Computed values

Hg₄SSe₃ in Cm
functional: DFT (PBEsol)
lowest optical phonon at the zone centre (negative if imaginary): 19.04 cm⁻¹

Zn₇S₂Se₂Te₃ in C2/m
functional: r2SCAN meta-GGA
theoretical band gap: 0.00 eV

M-yttrium niobate
functional: GW (G₀W₀@r2SCAN)
theoretical smallest direct gap: 5.600 eV
experiment: optical gap = 4.3 eV (luminescence excitation spectrum)

ZrRhP in F4̄3m
functional: DFT (PBEsol)
hole mass (harmonic mean over directions): 0.387 m_e
shear modulus (Hill average): 62.08 GPa
Young's modulus (Hill average): 166.6 GPa
elastic constant C11: 237.6 GPa
elastic constant C12: 144.0 GPa

Sr6Bi3IBr2 in C2/m, +3% biaxial strain in the (001) plane
functional: DFT (PBEsol)
theoretical band gap: 0.73 eV

KFeO₆Cl in P312
functional: DFT (PBEsol)
bulk modulus: 69 GPa

KCdYF6 in P312
functional: HSE06 hybrid DFT
remark: without LO-TO splitting
highest zone-center phonon: 448 cm⁻¹

KTaF₆ (potassium hexafluorotantalate) in P4₂/mcm, on the lattice of AgTaF6
functional: rSCAN
theoretical band gap: 7.11 eV

ZnTe (zinc telluride) in P6₃mc, at 1 GPa
functional: HSE06 hybrid DFT
remark: without LO-TO splitting
highest zone-center phonon: 205 cm⁻¹
experiment: ZnTe (zinc blende, F-43m) at ambient pressure: highest zone-centre phonon = 177 cm⁻¹ (single crystal, 300 K, off-resonance Raman)

Rb₂Na₂SeTe in P4mm
functional: r2SCAN+D3(BJ)
remark: doubtful
hole mass (harmonic mean over directions): 1.136 m_e

Au₃VTe₄ in P4̄3m
functional: r2SCAN meta-GGA
volume: 30.5 Å³ per atom

MoNbS₂Se₂ in Amm2
functional: PBEsol+DMFT
theoretical band gap: 0.00 eV

Li₂GeSiS₄ in Fmm2
functional: PET-OMat-S (machine-learned potential)
shear modulus (Hill average): 16.28 GPa
Young's modulus (Hill average): 42.29 GPa
Poisson's ratio (Hill average): 0.299
longitudinal speed of sound in a polycrystal: 4.824 km/s
transverse speed of sound in a polycrystal: 2.584 km/s
elastic Debye temperature: 313.1 K

Sr2ZnAl7 in P-4m2
functional: DFT (PBEsol)
elastic constant C33: 129.7 GPa
elastic constant C44: 38.57 GPa
Poisson's ratio (Hill average): 0.238
longitudinal speed of sound in a polycrystal: 5.652 km/s
transverse speed of sound in a polycrystal: 3.314 km/s
elastic Debye temperature: 394.3 K

Ga₂AlPSb₂ in Imm2
functional: HSE06 hybrid DFT
theoretical band gap: 1.24 eV

FeInAl2 in I4/mmm
functional: SevenNet-0 (machine-learned potential)
shear modulus (Hill average): 17.80 GPa
Young's modulus (Hill average): 49.76 GPa
elastic constant C11: 99.73 GPa
elastic constant C12: 92.76 GPa
elastic constant C13: 56.18 GPa
elastic constant C33: 119.9 GPa

Cs₂MgI₂Cl₂ in I4/mmm
functional: r2SCAN+D3(BJ)-ATM
remark: without LO-TO splitting
highest zone-center phonon: 219 cm⁻¹

CuAlO₂ (copper aluminum oxide) in R3̄m
functional: WC
onset of strong absorption (10 per μm): 2.633 eV
reflectance at 589 nm: 19.79 %
refractive index at 589 nm: 2.563
extinction coefficient at 589 nm: 0.295
refractive index at 193 nm: 1.875
extinction coefficient at 193 nm: 0.806

In₄AlP₃Sb₂ in Imm2, at 2 GPa
functional: r2SCAN meta-GGA
volume: 27.2 Å³ per atom

Nb₂Ti₂CN in Pm
functional: DFT (PBEsol)
remark: doubtful: it relaxed to a cell whose proportions differ from the given one's by over 8%
phonon-limited resistivity at 300 K: 47.9 μΩ cm

Nb₂AsP in Pc
functional: r2SCAN meta-GGA
transverse speed of sound in a polycrystal: 3.829 km/s
elastic Debye temperature: 495.1 K

Bi₆O₈S in R3̄
functional: DFT (PBEsol)
mean electronic relative permittivity: 7.509
long-wavelength refractive index (mean over directions): 2.740

Nb2Zr4B3C in C2
functional: DFT (PBEsol)
volume: 15.3 Å³ per atom

Sr₂H₃Br in P3̄m1
functional: BLYP
lowest optical phonon at the zone centre (negative if imaginary): 68.34 cm⁻¹
mean electronic relative permittivity: 3.918
long-wavelength refractive index (mean over directions): 1.979

Ba₃SrO₈ in Immm
functional: DFT (PBEsol)
electron effective mass: 0.60 electron masses

BaCuZnIn in R3m
functional: DFT (PBEsol)
density of states within about 0.2 eV of the Fermi level: 0.697 states/eV per atom
mean Fermi velocity: 4.247 10⁵ m/s

Sc₂InYN₄ in Cmmm
functional: DFT (PBEsol)
bulk modulus: 191 GPa

Mg₃STe₂ in Imm2
functional: r2SCAN meta-GGA
remark: without LO-TO splitting
highest zone-center phonon: 326 cm⁻¹

TiGeN₂O in Cc
functional: HSE06 hybrid DFT
theoretical band gap: 3.99 eV

D022 TaNi₃, -3.6% biaxial strain in the (001) plane, other dimensions held
functional: EAM (force field)
lowest optical phonon at the zone centre (negative if imaginary): 177.9 cm⁻¹

Ba₃SiSe₄O in R3m
functional: r2SCAN+D3(BJ)-ATM
electron effective mass: 0.69 electron masses

BaScMg in Imma
functional: DFT (PBEsol)
longitudinal speed of sound in a polycrystal: 3.266 km/s
transverse speed of sound in a polycrystal: 1.623 km/s
elastic Debye temperature: 169.4 K